{"compound": "Sc5Ir6Sn", "space_group": "C2/m", "system": "neutral B interstitial, 24-atom cell", "method": "OFR2", "density of states within about 0.4 eV of the Fermi energy [states/eV per atom]": 0.352}
{"compound": "gamma-silicon nitride", "space_group": "Fd-3m, No. 227", "measured": "formation enthalpy -776 kJ/mol (powder, oxide melt drop solution calorimetry)", "method": "RPA@r2SCAN", "E_f [eV atom⁻¹]": -1.07}
{"compound": "(110)-oriented BiLa2Te surface", "space_group": "I41/amd, No. 141", "system": "9.2 Å film", "method": "PBEsol", "density of states within about 0.2 eV of the Fermi energy [states/eV per atom]": 0.598}
{"compound": "In4Au3Sb2", "space_group": "P3m1, No. 156", "system": "neutral Au vacancy (next to 7 In and 1 Sb), 36-atom cell, from the pure elements", "method": "PBEsol", "ΔEf [eV]": 0.95}
{"compound": "Au2SnBi", "space_group": "Pmmn", "system": "(100) surface, 4.4 Å film", "method": "r2SCAN+SOC", "density of states within about 0.2 eV of the Fermi energy [states/eV per atom]": 0.511}
{"compound": "Ru3Cr", "space_group": "Imm2, No. 44", "system": "neutral Ru-on-Cr antisite, 36-atom cell", "method": "PBEsol", "density of states within about 0.4 eV of the Fermi energy [states/eV per atom]": 0.939}
{"compound": "(110)-oriented BeGeSb2 surface", "space_group": "I-42d, No. 122", "system": "4.1 Å film", "method": "PET-OMat-S (machine-learned potential)", "γ_surf [J/m^2]": 0.57}
{"compound": "Hg2Zn3S4Se", "space_group": "Cm", "method": "r²SCAN", "cell length a [angstrom]": 13.24, "b-axis lattice constant [angstrom]": 3.969, "c [angstrom]": 9.821}
{"compound": "Mo10Si5P", "space_group": "C2, No. 5", "system": "neutral Si vacancy (next to 10 Mo), 32-atom cell", "method": "LDA", "density of states within about 0.4 eV of the Fermi energy [states/eV per atom]": 0.667}
{"compound": "Cu3Ag2Co3", "space_group": "P3m1, No. 156", "system": "Pt replacing Cu (site 2 of 3), 16.7% Pt", "method": "PBEsol+DMFT", "largest long-lived d-shell local moment in the paramagnetic state [Bohr magnetons]": 1.342, "max. d-shell μ_inst [Bohr magnetons]": 1.792}
{"compound": "AsP", "space_group": "P21/m", "system": "sheet, 4 layers", "measured": "bulk P0.5As0.5 (alloy, Cmce): band gap 0.26 eV (absorption edge from polarised infrared reflection)", "method": "rVV10", "remark": "doubtful: the gap is so narrow that the bands may be crossed or inverted", "calculated Eg (direct) [eV]": 0.243}
{"compound": "VMo2S4", "space_group": "P-1", "system": "W substituting for Mo, 1 in 8", "method": "HSE06", "remark": "doubtful: the cells may differ in a second way, such as a distortion that only some of them made, so their differences needn't come from the stated change", "density of states within about 0.4 eV of the Fermi energy [states/eV per atom]": 0.058, "highest spin magnetic moment among all atomic sites [Bohr magnetons]": 2.204}